Simulation summary

| crystal | space group | system | experimental value | method | remark | calculated energy gap [eV] |
|---|---|---|---|---|---|---|
| triclinic V2O5 | #2 | - | V2O5 (orthorhombic layered (Pmmn)): optical gap = 2.3 eV (single crystal, 300 K, transmission EELS) | HISS+SOC | - | 3.92 |
| tetragonal AgW | #129 | - | - | DFT-HSE06 | - | 0.00 |
| tetragonal Pb2Mn2Y | #139 | - | - | r²SCAN+SOC | not the ground state | 0.00 |
| triclinic Hg2PI2 | #2 | - | - | HSE06+D3(BJ) | - | 2.07 |
| 3R-Ta2CS2 | R-3m | - | - | HSE06+D3(BJ) | - | 0.00 |
| tetragonal GaKSe2 | #122 | - | - | DFT-PBEsol | - | 1.74 |
| Na2PdH4 | I4/mmm | - | - | DFT-PBEsol | - | 2.15 |
| tetragonal BiSrBaF | #129 | - | - | r²SCANh | - | 1.55 |
| Ta2Rh2In | I4/mmm | - | - | BEEF-vdW | - | 0.00 |
| tetragonal WAg2Se4 | #121 | - | - | DFT (LDA) | - | 0.79 |
| YNi3Cu2 | P6/mmm | +1.5% biaxial strain in the (0001) plane | - | HSE12s+SOC | - | 0.00 |
| AlAs | - | - | band gap = 2.16 eV | GW (G0W0 from PBE) | - | 2.02 |
| orthorhombic SnHfO4 | #65 | (001) plane strained biaxially by +1%, remaining dimensions unchanged | - | DD-r²SCANH | - | 4.86 |
| 1T-TiS2 | - | uniaxially strained by +2% along [11-20], zero transverse strain | unstrained TiS2 (CdI2 type, P-3m1): band gap = 0.3 eV (single crystal) | AM05 | - | 0.00 |
| orthorhombic Y2ScN3 | #71 | - | - | TM | doubtful: the gap is so narrow that the bands may be crossed or inverted | 0.14 |
| tetragonal Ni2VSi3 | #115 | - | - | r²SCAN+rVV10 | - | 0.00 |